InSbSeTe2 in R3m, sheet, 1 layer
functional: r2SCAN+D3(BJ)
VBM depth below vacuum: 5.61 eV

Ga1 In1 N3 Sc1 in #8
functional: DFT (PBEsol)
hole effective mass (harmonic mean over directions): 1.090 m0

C54 titanium disilicide in #70, (001) face, slab thickness = 8.6 Å
functional: WC
remark: doubtful: it includes the strain energy of another functional's geometry
surface energy γ: 2.12 J m-2

Al1 Ga1 O6 Sc2 in #146, Sn<sub>Ga</sub> defect, 1 in every 4 substituted
functional: DFT (PBE)
unit-cell parameter a: 5.207 Å
length of lattice vector c: 13.93 Å
average distance from the dopant site to its 6 nearest neighbors: 2.220 Å
ΔV/V (per-atom volumes): 2.314 %

orthorhombic chromium orthovanadate
functional: DFT (PBE)
maximum local spin moment: 2.302 Bohr magnetons
measured: ordered moment = 2.1 μB (powder, for Cr, 4.2 K, low-resolution neutron diffraction)

Cu3Sb, (100) film, about 9 Å thick, with Ag for the outermost Cu
functional: optB88-vdW
electronic density of states near the Fermi level (within about 0.2 eV): 0.305 states/eV per atom

RuPdSi4 in R-3m, Ga substituting for Si (10-fold site), 1 in 16
functional: r2SCAN meta-GGA
electronic density of states near the Fermi level (within about 0.4 eV): 0.376 states/eV per atom

Co1 Cu1 Si4 in #166, (11-20) face, slab thickness = 7.8 Å
functional: PET-OMat-S (machine-learned potential)
surface energy γ: 1.11 J m-2